{"formula": "Sc6Zr3SO2", "sg": "C2/m", "xc": "r2SCAN+D3(BJ)", "energy of formation [eV/atom]": -1.37}
{"formula": "AgCu₃Ge₈Hf₄", "sg": "I4̄2m, no. 121", "xc": "GAM", "remark": "doubtful: it includes the strain energy of another functional's geometry", "energy of formation [eV/atom]": -0.27}
{"formula": "AlCuNiZn", "sg": "P4mm, no. 99", "xc": "r2SCAN+rVV10", "energy of formation [eV/atom]": -0.33}
{"formula": "Hg₈S₆SeTe", "sg": "Cm, no. 8", "xc": "r2SCAN", "energy of formation [eV/atom]": -0.21}
{"formula": "CoNi₄", "sg": "I4/m, no. 87", "xc": "r2SCAN+rVV10", "remark": "doubtful: it includes the strain energy of another functional's geometry", "energy of formation [eV/atom]": 0.00}
{"formula": "chalcopyrite AgInS2", "sg": "I-42d", "xc": "r2SCAN", "energy of formation [eV/atom]": -0.58}
{"formula": "GaTi₂", "sg": "Cmcm, no. 63", "experimental value": "GaTi2 (P63/mmc): formation enthalpy -117 kJ/mol, or -0.4042 eV/atom (powder, 298 K, direct synthesis calorimetry)", "xc": "LDA", "remark": "doubtful: it includes the strain energy of another functional's geometry", "energy of formation [eV/atom]": -0.40}
{"formula": "antiperovskite Ca₃OSn", "xc": "PBEsol", "energy of formation [eV/atom]": -1.71}
{"formula": "Br₆Li₂Pt", "sg": "P3̄1m, no. 162", "case": "2D sheet, 1-layer-thick film", "xc": "mBEEF", "remark": "doubtful: it includes the strain energy of another functional's geometry", "energy of formation [eV/atom]": -1.06}
{"formula": "W3IrPtAl3", "sg": "P3", "xc": "PET-OMAD-S (machine-learned potential)", "energy of formation [eV/atom]": -0.16}
{"formula": "HfNbS₈Zr₂", "sg": "C2/m, no. 12", "xc": "LDA", "energy of formation [eV/atom]": -1.64}
{"formula": "NbW3Pt2Al6", "sg": "R3m", "xc": "revTPSS", "remark": "doubtful: it includes the strain energy of another functional's geometry", "energy of formation [eV/atom]": -0.40}